Simulation summary

Q: What does PBEsol give for rhombohedral ordered Cd0.5Zn0.5Te (R3m, No. 160) (-2% biaxial strain in the (0001) plane)?
A: The calculated band gap is 0.7 eV.

Q: What does PBEsol give for rhombohedral CdNiC2O6 (R-3, No. 148)?
A: The volume is 10 Å³ per atom.

Task: estimate the HSE06 result for orthorhombic Ga2STe2 (Imm2, No. 44) (remark: doubtful).
Answer: mean electron effective mass 0.31 electron masses

Q: What does r2SCAN give for Pb3MoO6 (C2/m) (-2% biaxial strain in the (001) plane)?
A: The mean electron effective mass is 0.72 electron masses.

Q: What does SOGGA give for Au2Cu3 (C2/m)?
A: The volume is 14 Å³ per atom.

Task: estimate the HSE06 result for rhombohedral SrCoCuZn (R3m, No. 160).
Answer: lowest optical phonon at the zone centre (negative if imaginary) 69.06 cm⁻¹

Q: What does r2SCAN give for tetragonal BaMo2O4 (I4_1/amd, No. 141)?
A: The formation energy is -2.1 eV per atom.

Q: What does HSE06 give for tetragonal FePt6Cu (P4/mmm, No. 123)?
A: The net magnetic moment is 0.7 μB per atom.
In experiments on FePt6Cu (alloy, Pm-3m), the saturation moment per atom is 0.5125 μB (5 K, SQUID magnetization at 5 T).

Task: estimate the MACE-MPA-0 (machine-learned potential) result for tetragonal ordered CoNiGe0.5Si0.5 (P4mm, No. 99).
Answer: volume 12 Å³ per atom

Task: estimate the PBEsol result for tetragonal Pb4CdS3Se2 (I4/mmm, No. 139).
Answer: extinction coefficient at 193 nm 1.585

Task: estimate the r2SCAN result for CoFe5 (Amm2) (+0.8% uniaxial strain along [100]).
Answer: density of states within about 0.2 eV of the Fermi level 0.978 states/eV per atom, spin polarisation near the Fermi level -75.01 % and largest spin moment on one atom 2.609 μB

Q: What does PBEsol+U+SOC give for LuAlH6 (R-3m) (on the lattice of NdAlH6) (remark: doubtful: differences from other cells or methods may come from unequal k-meshes, smearings or other settings)?
A: The calculated band gap is 1.7 eV.

Task: estimate the LDA result for monoclinic FeWS2Se2 (C2/m, No. 12) (on the lattice of SnWS2Se2).
Answer: net magnetic moment 0.5 μB per atom

Q: What does SevenNet-l3i5 (machine-learned potential) give for cubic Mn2CuIn (F-43m, No. 216)?
A: The bulk modulus is 58 GPa.

Q: What does PET-MAD-S 1.6+D3(BJ) (machine-learned potential) give for rhombohedral HgGa4As4Se (R3m, No. 160)?
A: The elastic constant C44 is 30.47 GPa, the Poisson's ratio (Hill average) is 0.263, the longitudinal speed of sound in a polycrystal is 4.240 km/s, the transverse speed of sound in a polycrystal is 2.403 km/s and the elastic Debye temperature is 277.5 K.

Q: What does MACE-MPA-0 (machine-learned potential) give for trigonal BaSbAsO6 (P-31m, No. 162)?
A: The volume is 15 Å³ per atom.